First-principles data

Crystal, Symmetry, System, Theory, Remark, Top optical phonon [cm-1], experiment
GaBP₂, P3m1, -, DFT-PBEsol, without LO-TO splitting, 707, -
Ce₂ScLuO₆, P3m1, -, SevenNet-l3i5 (machine-learned potential), without LO-TO splitting, 488, -
RuCuAl, F4̄3m, -, DFT (LDA), without LO-TO splitting, 287, -
pyrite-type zinc disulfide, -, -, PET-MAD-S 1.6 (machine-learned potential), without LO-TO splitting, 504, -
wurtzite aluminium arsenide, P6₃mc, -, r2SCAN+rVV10, without LO-TO splitting, 370, "AlAs (zinc blende, F-43m): highest zone-centre phonon = 363 cm⁻¹ (Raman)"
PbSnO₂, P4mm, [001] axis strained uniaxially by +2%, PBE+D3, without LO-TO splitting, 431, -
LaGaSc₂O₆, R3, -, MACE-MPA-0+D3(BJ) (machine-learned potential), without LO-TO splitting, 657, -
marcasite FeS2, Pnnm, +1.6% uniaxial strain along [001], PET-MAD-S 1.6+D3(BJ) (machine-learned potential), without LO-TO splitting, 456, unstrained FeS2 (Pnnm): highest zone-centre phonon = 455 cm⁻¹ (Raman scattering)
KLuS2, R-3m, "+3% biaxial strain in the (10-10) plane, other dimensions held", DFT-r2SCAN, without LO-TO splitting, 273, "unstrained KLuS2 (R-3m): highest zone-centre phonon = 287 cm⁻¹ (single crystal, 300 K, Raman)"
cubic caesium hexafluoroaluminate, Fm3̄m, -, DFT-PBEsol, without LO-TO splitting, 548, -
CSiO₄, C222₁, -, MACE-MPA-0 (machine-learned potential), without LO-TO splitting, 1184, -
AcI3, P63/m, -, DFT-r2SCAN, without LO-TO splitting, 110, -
YScGa₂N₄, P4/mmm, -, PET-OMAD-S (machine-learned potential), without LO-TO splitting, 669, -
ordered LiTa₀.₅Nb₀.₅O₃, R3̄, -, SevenNet-0 (machine-learned potential), without LO-TO splitting, 859, -
tetragonal germanium(IV) oxide, -, [001] axis strained uniaxially by +1%, DFT (LDA), without LO-TO splitting, 849, "unstrained GeO2 (rutile, P42/mnm): highest zone-centre phonon = 870 cm⁻¹ (single crystal, nonpolarized backscattering Raman)"
MnRh₂Lu, Fm3̄m, -, DFT-PBEsol, without LO-TO splitting, 186, -
Li₂TiMoO₆, R3, -, PET-OMAD-S (machine-learned potential), without LO-TO splitting, 877, -
B2 rhodium aluminide, -, under 6 GPa pressure, DFT-PBEsol, without LO-TO splitting, 303, -
zircon-type ScPO4, I41/amd, -1.5% uniaxial strain along [110], DFT-PBEsol, without LO-TO splitting, 1057, -
Pb₂ZrSnO₆, P4/mmm, -, SevenNet-0 (machine-learned potential), without LO-TO splitting, 718, -
WMoSe4, -, "sheet, +2% biaxial strain in its plane", DFT-r2SCAN, without LO-TO splitting, 334, -
LuCd, Pm-3m, on the lattice of SmCd, MACE-MPA-0 (machine-learned potential), without LO-TO splitting, 77, -
Zn₃SSe₂, I4̄m2, [001] axis strained uniaxially by -3%, DFT-PBEsol, without LO-TO splitting, 294, -
L10 iron platinum, P4/mmm, biaxially strained by +1.6% in the (001) plane, DFT-PBE, without LO-TO splitting, 222, -
zinc tin trioxide, P2/c, biaxially strained by -3% in the (001) plane, DFT-PBE, without LO-TO splitting, 675, -
HfWSiPd, Pmmm, -, SevenNet-l3i5 (machine-learned potential), doubtful: it relaxed to a cell whose proportions differ from the given one's by over 8%; without LO-TO splitting, 251, -
beta-indium sesquiselenide, R3̄m, -, DFT (LDA), without LO-TO splitting, 197, "In2Se3 (3-layer polytype, R3m): highest zone-centre phonon = 250 cm⁻¹ (295 K, micro-Raman)"
ordered In₀.₆Ga₀.₄P₀.₈As₀.₂, R3m, -, GFN1-xTB (tight binding), without LO-TO splitting, 370, -
rubidium hexafluoroarsenate(V), R3̄, -, r2SCAN+D4, without LO-TO splitting, 678, -
RuNi₂Pb, Fm3̄m, -, PET-OMat-S (machine-learned potential), without LO-TO splitting, 169, -
lead magnoniobate, P3̄m1, -, SevenNet-l3i5 (machine-learned potential), without LO-TO splitting, 798, -
dicesium tin hexaiodide, Fm3̄m, -, PET-MAD-S 1.6+D3(BJ) (machine-learned potential), without LO-TO splitting, 161, -